Computed values

1. PbAs₂O₆ in P3̄1m, No. 162: HSEsol calculated E_g 4.05 eV
2. LaTiS₃ in Pnma, No. 62: HSE calculated E_g 1.25 eV
3. perovskite barium hafnium sulfide: HSE calculated E_g 2.06 eV
4. CsPbF₃ (cesium lead fluoride) in Pnma, No. 62: HSE calculated E_g 4.19 eV
5. BaCu₂SiS₄ in I4̄2m, No. 121: r²SCAN calculated E_g 1.56 eV
6. Al₂WO₆ in P4₂/mnm, No. 136: HSEsol calculated E_g 3.10 eV
7. CuAlTe₂ (copper aluminum ditelluride) in P4̄m2, No. 115: DD-RSH-CAM with spin-orbit coupling calculated E_g 1.70 eV [expt.: CuAlTe2 (I-42d): band gap 2.06 eV]
8. WSeS in R3m: HSE calculated E_g 1.41 eV [expt.: WSeS (R3m): optical gap 1.77 eV (film, 1 layer, 295 K, micro-photoluminescence peak)]
9. Fe6CoPd in P4/mmm: r²SCAN calculated E_g 0.00 eV
10. B20 cobalt monosilicide: HSE calculated E_g 0.00 eV
11. Ta₂WC₃ in P6₃mc, No. 186: GGA-PBEsol calculated E_g 0.00 eV
12. ScTiSb in P4/nmm, No. 129: r²SCAN calculated E_g 0.00 eV
13. HfGa31Sb32 in P-43m: r2SCAN+rVV10 calculated E_g 0.00 eV
14. Li₂Zn₅TiS₈ in P4̄, No. 81: HSE calculated E_g 1.65 eV
15. PrGaO3 in Pnma: r²SCAN (remark: 4f levels left out) calculated E_g 4.50 eV
16. GaAsO4 in C2221: G0W0 with spin-orbit coupling calculated E_g 6.71 eV
17. Ba₇Ca₁₆HgBr₄₈ in P3̄1m, No. 162: r2SCAN0 calculated E_g 4.34 eV
18. ordered In₀.₅Al₀.₅S in C2/c, No. 15: HSE calculated E_g 2.29 eV
19. Li2SrBr4 in Cmc21: HSE calculated E_g 5.54 eV
20. Ba₄HgFe₃(SO₄)₈ in P3̄, No. 147: r2SCAN+U calculated E_g 2.66 eV
21. MgNiIr in Cmcm: GGA-PBEsol calculated E_g 0.00 eV
22. KBa₂PCl₂ in P6₃/mmc, No. 194: r2SCAN+rVV10 calculated E_g 1.55 eV
23. Bi2ZnO5 in Pbca: r²SCAN calculated E_g 0.74 eV
24. Mg₃NiSi₄P₈ in C2, No. 5: HSE calculated E_g 1.26 eV